crystal, space group, case, theory, remark, net magnetization [Bohr magnetons per atom], measured
Ir2O8TaV, Immm, -0.5% biaxial strain in the (001) plane, HISS, -, 0.00, -
CuNi2W, I-4m2, on the lattice of WPtNi2, GGA-PBEsol, -, 0.00, -
F6O2Rh, P-1, at 8 GPa, HISS, -, 0.11, -
Br3ClCu2, Pm, -, BEEF-vdW, doubtful: it relaxed to a cell whose proportions differ from the given one's by over 8%, 0.15, -
Mg2Co3Ga, R-3m, "+2% biaxial strain in the (0001) plane, other dimensions held", AM05, -, 0.63, -
Co3TaZn2, P4/mmm, -, optB88-vdW, -, 0.01, -
Co2P2Y, I4/mmm, -2.4% biaxial strain in the (100) plane, LDA (VWN), -, 0.23, -
HfN4TiW2, Pmm2, -, HSE, -, 0.04, -
MoS4Se2V2, P-3m1, -, r2SCAN+rVV10, -, 0.23, -
AuFe, P4/nmm, -, PBEsol+SOC, -, 1.33, -
AuV, P4/nmm, -, r2SCAN+SOC, -, 0.44, -
Ni4N (tetranickel nitride), Pm-3m, -, DFT-LDA, -, 0.29, -
Mn2FeCoNi8, Fmmm, -, AM05, not the ground state, 1.22, -
AlCoMn2, F-43m, +1% uniaxial strain along [001], GGA-PBEsol, doubtful, 0.50, "unstrained AlCoMn2 (F-43m): saturation moment per atom = 0.4875 μB (polycrystal, 5 K, SQUID)"
Au4Nb3V, I4/mmm, -, HSE, -, 0.11, -
F6FeIn, P-1, -, GGA-PBEsol, -, 0.00, -